Calculated properties

Formula, Space group, Case, Method, Remark, Result, experiment
SrNi2P2, I4/mmm, -, PBEsol, -, lowest optical phonon at the zone centre (negative if imaginary) 93.97 cm⁻¹; resistivity from phonons at 300 K (in the basal plane) 33.67 μΩ cm; resistivity from phonons at 300 K (along c) 56.00 μΩ cm; electron-phonon coupling constant λ 0.736; electrons' mean free path at 300 K 3.308 nm, -
orthorhombic NbVNi2, "Imma, #74", -, r²SCAN, -, mean distance from V to its 14 nearest neighbours 2.776 Å, -
rhombohedral SrTiO3, "R-3, #148", -, vdW-DF-cx, -, volume 13.2 Å³ per atom, SrTiO3 (Pm-3m): volume 11.91 Å³/atom (diffraction)
hexagonal ScAl3O6, "P-6m2, #187", -, r²SCAN, -, energy of formation -3.16 eV per atom, -
monoclinic ordered BBr0.5I2.5, "Pm, #6", at p = 4 GPa, r²SCAN+D3(BJ), without LO-TO splitting, top optical phonon 761 cm⁻¹, -
monoclinic ordered Na0.5Li0.5AuPbTe2, "P2, #3", "ε_[100] = -2%, uniaxial", r²SCAN, -, volume 31.0 Å³ per atom, -
monoclinic AlTaO4, "C2/c, #15", -, HSE06, doubtful, calculated band gap 5.34 eV, -
MoNbS2Se2, P-6m2, -, r²SCAN+D3(BJ), -, density of states within about 0.2 eV of the Fermi level 0.533 states/eV per atom; shear modulus (Hill average) 31.50 GPa; Young's modulus (Hill average) 79.03 GPa; elastic constant C11 185.8 GPa; elastic constant C12 55.37 GPa; elastic constant C13 10.50 GPa, -
rhombohedral V3Mo2, "R-3m, #166", -, PBEsol, -, elastic constant C33 289.3 GPa; elastic constant C44 99.78 GPa; Poisson's ratio (Hill average) 0.351; longitudinal speed of sound in a polycrystal 6.328 km/s; transverse speed of sound in a polycrystal 3.030 km/s; elastic Debye temperature 422.7 K, -
monoclinic ordered Ga0.2Al0.8As, "Cm, #8", -, r²SCAN+D4+SOC, -, calculated smallest direct gap 2.113 eV, -
tetragonal Ti3Au, "P4/mmm, #123", -, PBEsol, -, bulk modulus 137 GPa, -
rhombohedral ordered Cd0.25Hg0.75Te, "R3m, #160", at p = 2 GPa, r²SCAN, -, volume 33.9 Å³ per atom, -
monoclinic Ca6Te2Se3, "C2/m, #12", -, MS0, -, hole mass (harmonic mean over directions) 1.796 m_e, -
trigonal YGa2Ge2, "P-3m1, #164", fixed YAl2Ge2 cell, PBEsol, -, "density of states within about 0.2 eV of the Fermi level 0.346 states/eV per atom; Drude plasma energy (mean over directions) 4.774 eV; Drude plasma energy (in the basal plane) 5.354 eV; Drude plasma energy (along c) 3.323 eV; resistivity times mean free path, ρλ (mean over directions) 17.01 10⁻¹⁶ Ω m²; resistivity times mean free path, ρλ (in the basal plane) 13.85 10⁻¹⁶ Ω m²", -
orthorhombic Ga2Te5, "Cmc21, #36", -, BEEF-vdW, -, volume 35.9 Å³ per atom, -
Ga2S3, Imm2, +1% biaxial strain in the (001) plane, HSE06, -, calculated band gap 2.62 eV, unstrained Ga2S3 (Cc): band gap 3.4 eV
cubic LiNbOsSi, "F-43m, #216", -, PBEsol, -, bulk modulus 207 GPa, -
monoclinic ordered Ag2Si0.5Ge0.5SeS2, "Cm, #8", -, r²SCAN, -, energy of formation -0.35 eV per atom, -
tetragonal FeRu3Al4, "P4/mmm, #123", fixed FeNi3Al4 cell, r²SCAN, -, density of states within about 0.2 eV of the Fermi level 0.668 states/eV per atom; spin polarisation near the Fermi level -19.97 %; largest spin moment on one atom 1.260 μB, -
tetragonal MoCo4Al3, "P4/mmm, #123", -, r²SCAN+rVV10, -, volume 12.0 Å³ per atom, -
triclinic Cd2Mg3ZnS6, "P1, #1", -, PBEsol, -, mean electronic relative permittivity 5.060; long-wavelength refractive index (mean over directions) 2.249, -
orthorhombic HfSe2, "Pnma, #62", -, HISS, -, calculated smallest direct gap 1.241 eV, "HfSe2 (1T, P-3m1): smallest direct gap 2.02 eV (reflectivity)"
tetragonal ScPtPd2, "P4/mmm, #123", -, r²SCAN, -, lattice constant a 3.984 Å; lattice constant c 3.956 Å; density 11.98 g/cm³; mean distance to the nearest neighbour 2.807 Å; shortest distance from Sc to its first shell of neighbours 2.807 Å; longest distance from Sc to its first shell of neighbours 2.817 Å, -
Rh2O3(II)-type Ga2O3, -, -, r²SCAN, -, energy of formation -2.01 eV per atom, "Ga2O3 (C2/m): formation enthalpy -1080 kJ/mol, or -2.24 eV/atom (298 K)"